| Formula | Space group | Case | Theory | Remark | Result | experiment |
|---|---|---|---|---|---|---|
| Mg6AgIn3 | #11 | (100)-oriented surface | r2SCAN | - | surface energy γ 0.71 J m-2 | - |
| ordered Mg0.5Cd0.5Po | #160 | (10-14)-oriented surface | r2SCAN | - | surface energy γ 0.31 J m-2 | - |
| AlTi4N3 | #194 | - | r2SCAN | - | magnetic moment per atom 0.00 μB per atom | - |
| Cu2HfGe | #194 | - | r2SCAN | - | formation energy per atom -0.28 eV atom⁻¹ | - |
| SnIrO4 | #65 | - | r2SCAN | - | bulk modulus K 237 GPa | - |
| K2SrV4O12 | #125 | - | r²SCAN+U | - | V/N 16.7 Å³/atom | volume = 16.75 Å³/atom (diffraction) |
| Sc2In2N | R-3m | (10-14) surface | r²SCAN+rVV10 | - | E_vac − EF 3.43 eV | - |
| CdAlSbSe | #31 | - | r2SCAN | - | magnetic moment per atom 0.00 μB per atom | - |
| CdZr6N4 | #63 | - | r²SCAN+rVV10 | - | bulk modulus K 190 GPa | - |
| indium oxybromide (InOBr) | #59 | - | r²SCAN+rVV10 | - | position of the hole polaron level relative to the valence band edge 1.42 eV; self-trapping energy EST of a hole 0.402 eV | - |
| WFeP | #62 | - | r2SCAN | - | bulk modulus K 309 GPa | - |
| kesterite AgCuZnSnSe4 | - | - | r²SCAN+rVV10 | - | crystallographic density Dx 5.74 g/cm^3; energy relative to competing phases 21 meV/atom; atomisation energy per atom 3.33 eV atom⁻¹ | - |
| GeNb2O6 | #15 | - | an optimally tuned hybrid with spin-orbit coupling | - | calculated VBM–CBM gap 3.11 eV | - |
| TiPt2Cu | #123 | - | r²SCAN+rVV10 | - | calculated VBM–CBM gap 0.00 eV | - |
| TiV3C | #62 | (203)-oriented surface | r2SCAN | - | E_vac − EF 3.79 eV | - |
| La3CuSiS7 | P63 | - | r²SCAN+rVV10 | - | crystallographic density Dx 4.54 g/cm^3; energy relative to competing phases -55 meV/atom; atomisation energy per atom 5.50 eV atom⁻¹ | - |
| Sr8PbY3Cu8Nb4O32 | #71 | - | r2SCAN | - | magnetic moment per atom 0.00 μB per atom | - |
| Ni2ZrTe3 | #11 | - | r²SCAN+rVV10 | - | formation energy per atom -0.59 eV atom⁻¹ | - |
| Ca16FeSi7O32 | #1 | - | r²SCAN0 | - | formation energy per atom -3.24 eV atom⁻¹ | - |
| GdNi2Ga | #51 | - | r2SCAN | the magnetic order is undecided | maximum local magnetic moment 7.04 μ_B; μ0M 0.00 T; abs(P(EF)) 0.00 %; energy by which FM order is favored over the best competing order -1 meV per magnetic atom | - |
| ordered Ga0.875Al0.125As | #216 | - | HSE06+D3 | - | formation energy per atom -0.43 eV atom⁻¹ | - |
| Hf2AlN MAX phase | #194 | - | r2SCAN | - | bulk modulus K 166 GPa | - |
| tetragonal CaTiO3 | I4/mcm | - | HSE06 | - | calculated lowest direct bandgap 3.89 eV | CaTiO3 (orthorhombic perovskite, Pnma): smallest direct gap = 3.5 eV (Gamma-Gamma, approximate) |
| HfTiAs | #139 | (001)-oriented surface | the study of adsorption in HSE06 (starting from r²SCAN's structures) | - | E_ads(H) from HSE06 -0.67 eV; E_ads(N) from HSE06 -0.73 eV; ΔΔE_ads(H − N) from HSE06 hybrid DFT 0.06 eV | - |
| Y3GaN | Pm-3m | - | PBEsol | - | magnetic moment per atom 0.00 μB per atom | - |
| Cu2Ga2Te3Se | #5 | - | r²SCAN+rVV10 | - | crystallographic density Dx 5.93 g/cm^3; energy relative to competing phases 12 meV/atom; atomisation energy per atom 3.44 eV atom⁻¹ | - |
| Sr2ZnS3 | #62 | - | evGW0 from r²SCAN | - | minimum direct band gap (evGW0) 4.29 eV | - |
| CuHgInTe3 | #8 | - | r2SCAN | - | bulk modulus K 45 GPa | - |
| MgCd2Te3 | #9 | (010)-oriented surface | r²SCAN+rVV10 | - | electron affinity (semilocal DFT) 4.08 eV; ionisation potential from a semi-local functional 5.79 eV | - |
| rubidium trimolybdate (Rb2Mo3O10) | #15 | - | r2SCAN | - | magnetic moment per atom 0.00 μB per atom | - |
| TlMo3Se3 | #176 | - | HSE06 | - | calculated VBM–CBM gap 0.00 eV | band gap = 0 eV (a metal, no gap) |
| Sr-åkermanite (strontium magnesium disilicate) | #113 | - | HSE06 | - | calculated VBM–CBM gap 6.33 eV | optical gap = 7.0 eV (roughly, between 10 K and room temperature, from the excitation spectra of Eu²⁺) |